Calculated properties

GaB4As3PSb [P1], at p = 12 GPa
functional: r2SCAN0
theoretical minimum direct energy gap: 3.169 eV

C2H8IN [C2/m]
functional: HSE06+D3(BJ)
theoretical minimum direct energy gap: 5.696 eV
directionally averaged hole effective mass (harmonic mean): 1.639 mₑ

pyrite-type GeN2, -0.5% equibiaxial strain in (001)
functional: HSEsol
theoretical minimum direct energy gap: 4.429 eV

RaPtCl6 [R-3m], -0.75% biaxial strain in the (0001) plane
functional: hybrid DFT (HSE06)
theoretical minimum direct energy gap: 2.996 eV
median optical transition energy: 8.899 eV
energy relative to the unstrained structure: 0.379 meV atom⁻¹
⟨σ∥⟩ (tension positive): -0.166 GPa

Mg4ZnSe5 [R-3m], same cell size and shape as Cd4ZnSe5
functional: DFT (PBEsol)
theoretical minimum direct energy gap: 1.220 eV

BiNbO4 [Cmc21], uniaxial [100] strain of -2%
functional: DFT (PBEsol)
theoretical minimum direct energy gap: 2.786 eV
expt.: BiNbO4 (P-1): optical gap 3.36 eV (at an unstated temperature, by diffuse reflectance, on a polycrystal)

Pb5ZnSe6 [C2/m]
functional: HSE12
theoretical minimum direct energy gap: 1.343 eV

CsNaMg2P2 [P4mm]
functional: DFT (r2SCAN)
theoretical minimum direct energy gap: 1.621 eV